ordered Ga0.125Al0.875N [P3m1]; HSE06@PBE; calculated minimum direct band gap: 4.696 eV
SbB3O6 [C2]; LDA (remark: without LO-TO splitting); highest optical phonon frequency at Γ: 1484 1/cm
ordered In0.5Sc0.5N [P3m1], P3m1 order with 25% unlike pairs; LDA; mean atomic volume: 14.1 Å³/atom
rhombohedral perovskite AlBiO3, -3% biaxial strain in the (0001) plane; PBEsol; lattice parameter a: 5.213 Å; c lattice constant: 13.50 Å; density: 8.906 g/cm³; ⟨dNN⟩: 1.951 Å; minimum first-shell distance around Al: 1.855 Å; longest Al–neighbour distance in the first coordination sphere: 1.933 Å [experiment: unstrained AlBiO3 (R3c): a = 5.375, c = 13.391 Å (powder); unstrained AlBiO3 (perovskite, R3c): density = 8.201 g/cm³ (from unit-cell volume)]
cubic tungsten(VI) oxide, -3% uniaxial strain along [110], other dimensions held; MACE-MPA-0 (machine-learned potential); E_strained − E_unstrained: 14.80 meV atom⁻¹; uniaxial stress σ (positive in tension): -11.18 GPa
N3Nb2Zr2 [I4/mmm], +2.4% uniaxial strain along [110]; LDA (VWN); DOS within ~0.2 eV of EF: 0.475 states/eV per atom
Ga2Al3P2As3 [R3m], +3% uniaxial strain along [1-100]; MACE-MPA-0+D3(BJ) (machine-learned potential); E_strained − E_unstrained: 6.300 meV atom⁻¹; uniaxial stress σ (positive in tension): 3.128 GPa
MgO6Y2Zr [P21/c], on the lattice of Y2CdZrO6; PBEsol; orientationally averaged effective hole mass (harmonic average): 1.311 m0
Mg2O6SiZr [Pmm2]; MACE-MPA-0+D3(BJ) (machine-learned potential); lowest optical phonon frequency at Γ (imaginary shown as negative): -128.3 1/cm
Hf2O6PbSn [P4/mmm]; PBEsol (remark: doubtful); effective mass of electrons: 0.25 m0
B2 MoTa; PBEsol; DOS within ~0.2 eV of EF: 0.583 states/eV per atom; average electron speed at the Fermi level: 8.113 10⁵ m/s; Hill-averaged shear modulus GH: 90.65 GPa; modulus of elasticity (Hill average): 242.5 GPa; elastic stiffness constant C11: 414.2 GPa; elastic stiffness constant C12: 166.0 GPa
ordered InSb0.75P0.25 [P-43m], +1.5% uniaxial strain along [110]; r²SCAN; E_strained − E_unstrained: 1.364 meV atom⁻¹; uniaxial stress σ (positive in tension): 0.902 GPa
Hf2Ti3SiCN3 [Imm2], at 4.5 GPa; PBE; DOS within ~0.2 eV of EF: 0.406 states/eV per atom
divanadium pentasulfide [I4/mmm]; PBEsol; density: 2.200 g/cm³; ⟨dNN⟩: 2.178 Å; lattice parameter a: 6.051 Å; c lattice constant: 10.81 Å; average distance from the S site to its 2 nearest neighbors: 2.198 Å [experiment: V2S5 (phase not stated): density = 3 g/cm³ (288 to 298 K)]
Li5Cl4Br [I4/mmm]; PBEsol; mean atomic volume: 17.0 Å³/atom
cadmoselite (cadmium selenide); PBEsol0; calculated minimum direct band gap: 1.926 eV [experiment: band gap = 1.7 eV (bulk)]